Simulation summary

With rVV10, we obtain for C12H16CdN2S8 in C2/m ((010) biaxial strain, ε = +1.6%) an electron band mass of 1.66 m_0.
Calculations on Y3GaSe4S2 in P1 (+2.4% biaxial strain in the (001) plane) with DFT (r2SCAN) yield a volume of 25.7 Å³/atom.
With DFT (PBEsol), we obtain for alpha-PbO2-type SnO2 in Pbcn (+2.4% strain applied along the [001] axis) a volume of 12.1 Å³/atom. In experiments on unstrained SnO2 (P42/mnm), the volume is 11.91 Å³/atom (diffraction).
Calculations on cubic CaSiO3 perovskite in Pm-3m (-3% strain applied along the [001] axis) with DFT (PBEsol) yield a directionally averaged hole effective mass (harmonic mean) of 0.871 m_0, a strain energy per atom of 8.186 meV atom⁻¹ and an axial stress under uniaxial loading (tensile positive) of -9.849 GPa.
With hybrid DFT (HSE06), we obtain for K4Pt2Te3Se in Cm (+1.6% biaxial strain in the (100) plane, other dimensions held) a computed bandgap energy of 1.54 eV.
Calculations on WCaO4 in I4_1/a (shear strain of +4.5% between the [110] and [001] directions) with DFT (LDA) yield a computed bandgap energy of 4.00 eV.
Calculations on C13H10N4O5 in C2 (pressurized to 1.5 GPa) with HSE06+D3(BJ) (remark: doubtful) yield a directionally averaged hole effective mass (harmonic mean) of 2.616 m_0.
Calculations on SnAlFe in I4mm with vdW-DF-cx yield a computed bandgap energy of 0.00 eV.